GaAlPAs (P3m1), +1.5% biaxial strain in the (0001) plane by GW (G0W0@PBE) → theoretical lowest direct bandgap 1.517 eV
ordered Cd0.4Hg0.4Zn0.2Se0.6S0.4 (Cm, monoclinic), (100) biaxial strain, ε = +2% by GW (G0W0@r2SCAN) → theoretical lowest direct bandgap 0.848 eV
ordered Hf0.5Zr0.5Se1.75Te0.25 (Pm, monoclinic), under uniaxial strain of +0.75% in the [100] direction by B3PW91 → theoretical lowest direct bandgap 0.891 eV
AsFO (Cc, monoclinic), at 2 GPa by DD-RSH-CAM → theoretical lowest direct bandgap 7.361 eV
SnZn5S2Se4 (C2/m) by HSE06 → theoretical lowest direct bandgap 1.320 eV
C7H8N2O2 (Cc, monoclinic) by AK13 → theoretical lowest direct bandgap 2.266 eV [lab value: optical gap 2.49 eV (powder, diffuse reflectance)]
InGaZnO4 (R3m) by DSH → theoretical lowest direct bandgap 4.109 eV [lab value: InGaZnO4 (R-3m): band gap 3.27 eV (powder, optical gap)]
SbCl5 (P63/mmc) by HSE06+D3 → theoretical lowest direct bandgap 3.167 eV